Calculations on In₃GaSe₃S (P3m1, no. 156) with PBEsol+D3(BJ) yield a computed max. energy gap near E_F of 0.407 eV and a computed energy gap between occupied and unoccupied states of 0.407 eV.
Calculations on Te on the Sb site (TeSb) (site 2 of 2) in Ga₃P₂Sb (P3m1, no. 156) (dopant: Te, 16.7%) with PBEsol yield a computed energy gap between occupied and unoccupied states of 0.000 eV.
With PBEsol, we obtain for RuAg2 (Fm-3m) an electronic DOS g(E_F) of 0.431 states/eV per atom, an average Fermi velocity of 2.662 10⁵ m/s, a spin polarisation of the electronic states near the Fermi level of -45.48 % and a largest atomic spin magnetic moment of 1.691 μ_B.
With HSE06, we obtain for the (110) surface of 3C-SiC (F-43m) (9.3 Å film, hydrogen-capped) a valence band maximum below the vacuum level of 5.7 eV.
Calculations on Na2LaLuO4 (I-4m2) with PBE yield a formation enthalpy of -2.7 eV/atom.
Calculations on Pt3Li3ZnGe (Pmm2) with LDA yield a computed band-gap energy of 0.0 eV.
Calculations on the (010) surface of In₄AlAs₂Sb₃ (Cm, no. 8) (thickness t = 4.5 Å) with PET-MAD-S 1.6 (machine-learned potential) yield a γ_surf of 0.4 J/m2.
Calculations on Cs₂AgInCl₂F₄ (I4/mmm, no. 139) with LDA (remark: doubtful: it includes the strain energy of another functional's geometry) yield an enthalpy of mixing ΔH_mix from the Fm3̄m end members Cs₂AgInCl₆ and Cs₂AgInF₆ of 49.80 meV per atom.
With LDA, we obtain for an ultrathin sheet of HfTaPtSe₆ (remark: doubtful) a near-Fermi-level density of states (DOS, window half-width ≈ 0.4 eV) of 0.378 states/eV per atom.
Calculations on Fe on the Cr site (FeCr) in TiCrC₂ (R3̄m, no. 166) (substituted fraction x = 1/7) with MACE-MPA-0 (machine-learned potential) yield a substitution energy E_sub of 1.4 eV.
With revPBE+D3(BJ), we obtain for an ultrathin sheet of CdCl₂ (cadmium dichloride) (R3̄m, no. 166) (2 ML) a valence band maximum below the vacuum level of 7.9 eV.
With PBE, we obtain for the (001) surface of Ni3Al4 (C2/m) (4.6 Å film) a γ_surf of 1.3 J/m2.
With LDA, we obtain for a (112̄0)-cut slab of SrPbCl₄ (thickness ≈ 8 Å, indexed as {110} in the underlying cubic cell, Hg substituted for the outermost Pb) an electron affinity of 4.0 eV.
With PBE, we obtain for ZrTi₂Si₃O₁₂ (P1, no. 1) a V/N of 17 Å³/atom.
With r2SCAN, we obtain for a neutral vacancy on the Sn sublattice (VSn) (site 2 of 2) in CuSn₃O₄ (Pmm2, no. 25) (32-atom cell, μ_i = μ_i(pure element)) (remark: doubtful: it includes the strain energy of another functional's geometry) an energy of formation of 2.4 eV.
Experimentally, CdS (P63mc) has an ionisation energy of 7.26 eV (photoemission). Calculations on the (112̄0) surface of wurtzite cadmium(II) sulfide (thickness t = 6.2 Å) with HSE06@PBE yield a valence band maximum below the vacuum level of 6.7 eV.
Calculations on VWN₂ (Imm2, no. 44) with MACE-MPA-0 (machine-learned potential) (remark: without LO-TO splitting) yield a highest Γ-point phonon frequency of 441 cm-1.
With PBEsol, we obtain for MgCdZnCuO4 (Pm) a ρ_calc of 5.420 g/cm^3, an average nearest-neighbor distance ⟨d_NN⟩ of 1.982 angstrom, a lattice parameter a of 5.213 angstrom, a unit-cell parameter b of 3.310 angstrom, a length of lattice vector c of 5.852 angstrom and a β angle of the conventional unit cell of 90.17 °.
Calculations on Ge substituting for Ga (next to 4 As) in Ga3AlPAs3 (Cm) (8.33% Ge) with PBE yield a lattice parameter a of 13.39 angstrom, a unit-cell parameter b of 4.037 angstrom, a length of lattice vector c of 6.982 angstrom, a mean distance between the dopant and its 4 nearest neighbours of 2.515 angstrom and a change in cell volume per atom of 1.126 %.
As measured, NdN (Fm-3m) has a saturation moment per atom of 1.55 μB (NaCl type, 0 K). With r2SCAN, we obtain for NaCl-type neodymium(III) nitride a magnetic moment of 1.5 μB/atom.
With MACE-MPA-0 (machine-learned potential), we obtain for a neutral vacancy on the P sublattice (VP) in ordered In₀.₅Ga₀.₅P (R3̄m, no. 166) (28-atom cell, μ_i = μ_i(pure element)) an energy of formation of -0.2 eV.
In the lab, V (bcc, Im-3m) shows a mean surface energy of 2.5 J/m². With PBE, we obtain for the (311) surface of body-centered cubic vanadium metal (thickness t = 5.9 Å) a γ_surf of 2.7 J/m2.
Calculations on Nb substituting for Ta (8-fold site) in hexagonal Ta5Si3 (P63/mcm) (1 in 20) with PBEsol yield a lattice parameter a of 7.469 angstrom, a length of lattice vector c of 5.219 angstrom, a mean distance between the dopant and its 8 nearest neighbours of 2.628 angstrom and a change in cell volume per atom of -0.007 %.
With PW91, we obtain for Al₄AsPSb₂ (Pm, no. 6) a m_e* of 0.34 m₀.